Simulation summary

Formula; Symmetry; Method; Volume [Å³ per atom]; measured
Cd4SnSTe2Se2; C2/m; DFT-PBEsol; 24.2; -
ST12 silicon; -; DFT (r2SCAN); 18.3; Si (Fd-3m): volume 20.02 Å³/atom (300 K, diffraction)
Sr2Bi2O2Te3; C2/m; MACE-MPA-0+D3(BJ) (machine-learned potential); 27.5; -
CoPt; I41/amd; SevenNet-l3i5 (machine-learned potential); 13.5; CoPt (P4/mmm): volume 13.34 Å³/atom (diffraction)
Al5PAs4; Imm2; PET-MAD-S 1.6 (machine-learned potential); 22.4; -
TiNiPdSiGe; Imm2; DFT (r2SCAN); 14.6; -
CuAl11; C2/m; SevenNet-l3i5 (machine-learned potential); 16.0; -
BaPdNiGa; R3m; DFT (r2SCAN); 22.4; -
SrMgAl2Si2; P-3m1; DFT (r2SCAN); 20.6; -
Cd3HgS2Te2; P3m1; DFT-PBEsol; 29.3; -
La4Cu4AsP3; Imm2; DFT-PBEsol; 19.7; -
WGeSi; Fmm2; DFT-PBEsol; 14.1; -